{"compound": "orthorhombic Sb2Se", "space_group": "Cmm2", "method": "DFT-HSE06", "calculated E_g [eV]": 0.00}
{"compound": "cubic rubidium hexabromotellurate(IV)", "observed": "optical gap = 2.07 eV (powder, UV-visible absorption edge)", "method": "DFT-HSE06", "calculated E_g [eV]": 2.42}
{"compound": "orthorhombic K2Na3TlO4", "space_group": "Pnnm", "method": "DFT-HSE06", "calculated E_g [eV]": 2.75}
{"compound": "trigonal CaHgUBr6", "space_group": "P-31c", "method": "DFT-HSE06", "calculated E_g [eV]": 1.73}
{"compound": "trigonal K3Ag2MnBr9", "space_group": "P-3m1", "method": "r2SCAN+U+rVV10", "calculated E_g [eV]": 0.00}
{"compound": "monoclinic Sr6NiIn2", "space_group": "P2_1/c", "method": "DFT-r2SCAN", "calculated E_g [eV]": 0.00}
{"compound": "RuCuSb6", "space_group": "C2/m", "method": "r2SCAN+rVV10", "calculated E_g [eV]": 0.00}
{"compound": "orthorhombic AuGeS", "space_group": "Pca2_1", "method": "DFT-HSE06", "calculated E_g [eV]": 0.00}
{"compound": "monoclinic Ca3Mn5Cl16", "space_group": "Cm", "method": "r2SCAN+U+rVV10", "calculated E_g [eV]": 4.31}
{"compound": "Ca2IrH5", "space_group": "I4mm", "method": "DFT-HSE06", "calculated E_g [eV]": 1.60}
{"compound": "rhombohedral ordered Zr0.75Ti0.25Co2", "space_group": "R3m", "method": "DFT-r2SCAN", "calculated E_g [eV]": 0.00}
{"compound": "orthorhombic Ba2CuSnS5", "space_group": "Cmc2_1", "method": "DFT-HSE06", "calculated E_g [eV]": 0.00}
{"compound": "monoclinic CrN2Se2", "space_group": "C2/m", "method": "DFT-HSE06", "calculated E_g [eV]": 0.00}
{"compound": "orthorhombic ZrSnSe4", "space_group": "Pmn2_1", "method": "r2SCAN+rVV10", "calculated E_g [eV]": 0.00}
{"compound": "triclinic Li2PbUBr8", "space_group": "P-1", "method": "r2SCAN+U", "calculated E_g [eV]": 1.59}
{"compound": "Sn5Te6", "space_group": "R-3m", "method": "DFT-HSE06", "calculated E_g [eV]": 0.00}